Computed values

trigonal CoCu<sub>2</sub> (space group P-3m1) was studied in PET-OMat-S (machine-learned potential) (remark: without LO-TO splitting), where its highest-frequency Γ mode without LO–TO splitting equals 244 cm⁻¹. Within PBEsol+SOC, Li2NbVSe4 (space group P-6m2) is found to have an electron effective mass of 0.99 m₀. rhombohedral In<sub>2</sub>Al<sub>3</sub>P<sub>5</sub> (space group R3m) (under biaxial strain of +1.5% in the (10-10) plane, other dimensions fixed) was studied in SevenNet-l3i5+D3(BJ) (machine-learned potential), where its E<sub>strain</sub> equals 5.235 meV per atom and its mean in-plane stress σ<sub>∥</sub> (positive = tensile) equals 2.456 GPa. rhombohedral BaAl<sub>2</sub>HfO<sub>6</sub> (space group R-3) was studied in r2SCAN (remark: doubtful), where its hole eff. mass (directional harmonic avg.) equals 2.219 m₀. Within MACE-MPA-0 (machine-learned potential), rhombohedral V<sub>4</sub>W<sub>3</sub> (space group R-3m) is found to have an elastic stiffness coefficient c<sub>44</sub> of 93.38 GPa, a Poisson's ratio ν<sub>H</sub> in the Hill approximation of 0.376, a polycrystalline longitudinal sound velocity of 5.486 km/s, a shear sound speed (polycrystalline) of 2.443 km/s and a Θ<sub>D</sub> (elastic) of 335.7 K. Mn3Ni5 (space group Cmmm) was studied in PET-OMat-S (machine-learned potential), where its compression modulus equals 163 GPa. rhombohedral Sn<sub>3</sub>GeSe<sub>4</sub> (space group R3m) (+1% [0001] uniaxial strain) was studied in PET-MAD-S 1.6 (machine-learned potential), where its atomic volume equals 28.5 Å^3/atom. Within PBEsol, orthorhombic InAl<sub>3</sub>N<sub>2</sub>As<sub>2</sub> (space group Cmm2) is found to have an atomic volume of 16.8 Å^3/atom. Within PBEsol, cubic Pb<sub>3</sub>MgO (space group Pm-3m) (remark: without LO-TO splitting) is found to have a highest-frequency Γ mode without LO–TO splitting of 125 cm⁻¹. Within SevenNet-l3i5+D3(BJ) (machine-learned potential), triclinic GaB<sub>4</sub>As<sub>3</sub>PSb (space group P1) ((100) in-plane biaxial strain of +1%) is found to have an E<sub>strain</sub> of 2.058 meV per atom and a mean in-plane stress σ<sub>∥</sub> (positive = tensile) of 2.153 GPa. Measurements on RbLaS2 (R-3m) find a volume of 30.54 Å³/atom (293 K, diffraction). Within sX-LDA, RbLaS2 (space group R-3m) is found to have an atomic volume of 29.4 Å^3/atom. tetragonal Hf<sub>5</sub>Se<sub>4</sub> (space group I4/m) was studied in optB88-vdW, where its N(E) within ~0.2 eV of E<sub>F</sub> equals 0.486 states/eV per atom. Within r2SCAN, rhombohedral InGa<sub>6</sub>P<sub>3</sub>As<sub>4</sub> (space group R3m) ((0001) in-plane biaxial strain of +1%) is found to have a hole eff. mass (directional harmonic avg.) of 0.173 m₀, an E<sub>strain</sub> of 2.294 meV per atom and a mean in-plane stress σ<sub>∥</sub> (positive = tensile) of 1.698 GPa. monoclinic Sn<sub>2</sub>SbTeSe<sub>3</sub> (space group C2) was studied in vdW-DF-C09, where its N(E) within ~0.4 eV of E<sub>F</sub> equals 0.356 states/eV per atom. Within PBEsol, tetragonal Pd<sub>4</sub>InSn<sub>2</sub>Sb (space group I4/mmm) (using the Au<sub>4</sub>InSn<sub>2</sub>Sb cell parameters) (remark: doubtful) is found to have a N(E) within ~0.2 eV of E<sub>F</sub> of 0.606 states/eV per atom. Within rVV10, Si2H7NS (space group Cc) (+1.5% biaxial strain in the (001) plane) is found to have an electron effective mass of 0.52 m₀. hexagonal HfZrB<sub>4</sub> (space group P6/mmm) ((10-10) in-plane biaxial strain of -1%) was studied in r2SCAN, where its N(E) within ~0.2 eV of E<sub>F</sub> equals 0.098 states/eV per atom, its E<sub>strain</sub> equals 3.974 meV per atom and its mean in-plane stress σ<sub>∥</sub> (positive = tensile) equals -6.456 GPa. Within PBEsol+SOC, cubic iron trihydride (FeH<sub>3</sub>) (space group Pm-3m) is found to have a N(E) within ~0.2 eV of E<sub>F</sub> of 0.460 states/eV per atom, a largest local spin magnetic moment μ<sub>spin</sub> of 0.620 μ_B and a largest absolute orbital contribution to an atom's magnetic moment of 0.032 μ_B. hexagonal BaHTeI (space group P6<sub>3</sub>mc) was studied in PBEsol, where its hole eff. mass (directional harmonic avg.) equals 1.024 m₀, its elastic stiffness coefficient c<sub>11</sub> equals 19.93 GPa, its elastic stiffness coefficient c<sub>12</sub> equals 21.93 GPa, its elastic stiffness coefficient c<sub>13</sub> equals 9.12 GPa and its elastic stiffness coefficient c<sub>33</sub> equals 11.84 GPa. Within LDA, trigonal VHfS<sub>2</sub>Se<sub>2</sub> (space group P-3m1) is found to have a magnetic moment per atom of 0.12 μ_B/atom. WCl6 (space group R-3) was studied in rev-vdW-DF2 (remark: doubtful), where its hole eff. mass (directional harmonic avg.) equals 1.290 m₀. tetragonal cadmium metaborate (CdB<sub>2</sub>O<sub>4</sub>) (space group I4/m) (-3.6% [001] uniaxial strain) was studied in evGW@r2SCAN, where its calculated minimum vertical band gap equals 6.577 eV. Within vdW-DF-cx, tetragonal Hf<sub>4</sub>Fe<sub>3</sub>Pt (space group P4/mmm) is found to have a N(E) within ~0.2 eV of E<sub>F</sub> of 0.539 states/eV per atom. Within r2SCAN, orthorhombic Ru<sub>3</sub>Pd<sub>3</sub>Al<sub>5</sub>Sn (space group Cmm2) ((001) in-plane biaxial strain of -0.5%) is found to have an atomic volume of 14.2 Å^3/atom. Within r2SCAN, hexagonal chromium titanium aluminum carbide (TiCr<sub>2</sub>AlC<sub>2</sub>) (space group P6<sub>3</sub>/mmc) is found to have a magnetic moment per atom of 0.47 μ_B/atom. When BaTiO3 (P4mm) is measured, the formation enthalpy is -394.8 kcal/mol. tetragonal BTO (space group P4mm) was studied in r2SCAN+D3(BJ)-ATM, where its ΔH<sub>f</sub> equals -3.45 eV/atom. Rh3Co13 (space group Cmm2) (+2% biaxial strain in the (010) plane, other dimensions held) was studied in PBEsol, where its calculated bandgap equals 0.00 eV. Within PBEsol, monoclinic Nb<sub>3</sub>TaVN<sub>5</sub> (space group Cm) ((001) in-plane biaxial strain of +1%) (remark: doubtful: the average over energy may be far from the value at the Fermi level itself, and can even change the other way) is found to have a N(E) within ~0.2 eV of E<sub>F</sub> of 0.141 states/eV per atom. Within MS2, tetragonal TiRu<sub>4</sub>Al<sub>3</sub> (space group P4/mmm) is found to have an atomic volume of 13.5 Å^3/atom. monoclinic K<sub>2</sub>CdCl<sub>4</sub> (space group C2/m) was studied in PBEsol, where its lowest optical-branch frequency at the BZ center (negative for an imaginary mode) equals 61.91 cm⁻¹, its direction-averaged optical dielectric constant equals 2.969 and its directionally averaged long-wavelength refractive index equals 1.723. double perovskite Ba<sub>2</sub>MnReO<sub>6</sub> was studied in PBE+U, where its largest local spin magnetic moment μ<sub>spin</sub> equals 4.560 μ_B. trigonal Zn<sub>8</sub>S<sub>5</sub>Se<sub>2</sub>Te (space group P3m1) (under biaxial strain of +1.5% in the (0001) plane, other dimensions fixed) was studied in HSE06, where its absorption edge at α = 10 μm⁻¹ equals 3.805 eV, its R at 589 nm equals 18.86 %, its optical constant n at 589 nm equals 2.535, its absorption index k at 589 nm equals 0.011, its optical constant n at 193 nm equals 2.992 and its absorption index k at 193 nm equals 1.976.